Calculated properties

When RuRh₃ in Pm3̄m is calculated with PBEsol, the volume per atom is 13.5 Å³/atom.
We ran PBEsol on ordered Cd₀.₈Mg₀.₂S₀.₂Te₀.₄Se₀.₄ in C2/m and found that its volume per atom is 23.3 Å³/atom.
We ran HSE06 on SnGe2C4Si in I-4 and found that its volume per atom is 12.3 Å³/atom.
We ran r2SCAN+rVV10 on Zr₃Fe₂Cu in P4/mmm and found that its volume per atom is 16.1 Å³/atom.
When Si₂CSn in Ama2 is calculated with PET-OMAD-S (machine-learned potential), the volume per atom is 17.3 Å³/atom.
We ran PET-OMat-S (machine-learned potential) on SrNi2Ge in R-3m and found that its volume per atom is 19.4 Å³/atom.
When Al4InGa3N8 in Cm is calculated with PBEsol (remark: doubtful: it relaxed to a cell whose proportions differ from the given one's by over 8%), the volume per atom is 11.4 Å³/atom.
When MgTmSn in I4/mmm is calculated with PBEsol, the volume per atom is 25.4 Å³/atom.
When BaSrPt2Al3 in Cm is calculated with PBEsol, the volume per atom is 22.6 Å³/atom.
When Cu₂ZnGeTeSe₃ in Cm is calculated with r2SCAN, the volume per atom is 23.1 Å³/atom.
When Bi₃Sb₂S in C2/m is calculated with PBEsol, the volume per atom is 29.0 Å³/atom.
We ran PBEsol on BaCaCdSb₂ in Cmc2₁ and found that its volume per atom is 32.0 Å³/atom.
We ran r2SCAN on Hf₄Co₂SnSb in P1̄ and found that its volume per atom is 19.3 Å³/atom.
We ran MACE-MPA-0 (machine-learned potential) on W₄MnCr₇Ge₂Si₂ in Fmm2 and found that its volume per atom is 13.1 Å³/atom.
When CaRhP in P2₁3 is calculated with SevenNet-0 (machine-learned potential), the volume per atom is 20.0 Å³/atom.
When BaCrO₄ in I4₁/a is calculated with r2SCAN, the volume per atom is 15.7 Å³/atom. When BaCrO4 (Pnma) is measured, the volume is 15.38 Å³/atom (diffraction).